According to r²SCAN+rVV10, rhombohedral CaCl6Mg2 (R-3) has an energy of formation of -2.40 eV/atom. According to r2SCAN, tetragonal AlGa2Zr (I-4m2) has a shear modulus of 84 GPa and a Young's modulus of 202 GPa. According to RPBE, a cubic AuPt4U(111) slab (F-43m) has an adsorption energy of H by RPBE of -0.57 eV, an adsorption energy of CO by RPBE of -1.81 eV and an adsorption energy of H less that of CO by RPBE of 1.24 eV. According to r²SCAN+rVV10, monoclinic BaBrOTl (P21/m) has an energy of formation of -1.95 eV/atom. At the r2SCAN level, hexagonal AsCaPd (P63/mmc) shows a net moment of 0.00 μB/atom. At the rev-vdW-DF2 level, scheelite CaO4W shows a volume of 13.0 Å³/atom. In the lab, CaO4W (I41/a) shows a volume of 13.03 Å³/atom (diffraction). According to RPBE, a stack of Pt3Sn on iridium on platinum (111) at 160 °C under a strain of −0.5% has a d-band centre of -2.68 eV, a lowest exchange energy with the second layer of 0.63 eV and a CO adsorption energy of -0.855 eV. According to r²SCAN+rVV10, a cubic AgPdRa2(311) slab (Fm-3m) (remark: perhaps lowered by a distortion) has a surface energy of 0.62 J/m2.